Computed values

In the lab, TiCoSb (F-43m) shows a longitudinal speed of sound of 5.691 km/s (half-Heusler, ceramic), a transverse speed of sound of 3.23 km/s (half-Heusler, ceramic) and a Debye temperature of 416 K (polycrystal, from elastic constants, from speeds of sound). According to revPBE+D3, half-Heusler TiCoSb (F-43m) has a sound velocity, longitudinal of 5.97 km/s, a transverse sound speed c_T of 3.35 km/s and a Debye temperature of 438 K.

At the DFT-LDA level, spinel Cr2MnS4 shows a sound velocity, longitudinal of 5.75 km/s, a transverse sound speed c_T of 2.99 km/s and a Debye temperature of 393 K.

Measurements on Pt (Fm-3m) find a longitudinal speed of sound of 3.96 km/s (polycrystal, 293 K), a transverse speed of sound of 1730 m/s (293 K) and a Debye temperature of 225 K (average value). At the r²SCAN level, face-centered cubic Pt shows a sound velocity, longitudinal of 4.00 km/s, a transverse sound speed c_T of 1.54 km/s and a Debye temperature of 210 K.

As measured, Y (P63/mmc) has a longitudinal speed of sound of 4280 m/s, or 4.28 km/s (α), a transverse speed of sound of 2420 m/s (α) and a Debye temperature of 244.4 K (α, calorimetric, at 0 K). According to rev-vdW-DF2, hcp Y has a sound velocity, longitudinal of 3.97 km/s, a transverse sound speed c_T of 2.23 km/s and a Debye temperature of 232 K.

As measured, CaBi2 (Cmcm) has a Debye temperature of 157 K (orthorhombic ZrSi2 type, single crystal, calorimetric, low-temperature specific heat in 500 Oe). At the PBE+D3 level, CaBi2 intermetallic (Cmcm) shows a sound velocity, longitudinal of 2.94 km/s, a transverse sound speed c_T of 1.61 km/s and a Debye temperature of 171 K.

Measurements on Fe (Im-3m) find a longitudinal speed of sound of 5950 m/s (298 K, electrolytic iron), a transverse speed of sound of 3230 m/s (from measured elastic properties) and a Debye temperature of 470 K (compiled low-temperature limit). According to PBE+D3, bcc Fe has a sound velocity, longitudinal of 6.42 km/s, a transverse sound speed c_T of 3.44 km/s and a Debye temperature of 511 K.

At the GGA-PBE level, the neodymium aluminum germanide NdAlGe (I41md) shows a sound velocity, longitudinal of 4.93 km/s, a transverse sound speed c_T of 2.94 km/s and a Debye temperature of 342 K.

When Bi2Se3 (R-3m) is measured, the Debye temperature is 182 K (0 K). According to rVV10, α-Bi2Se3 has a sound velocity, longitudinal of 3.02 km/s, a transverse sound speed c_T of 1.72 km/s and a Debye temperature of 177 K.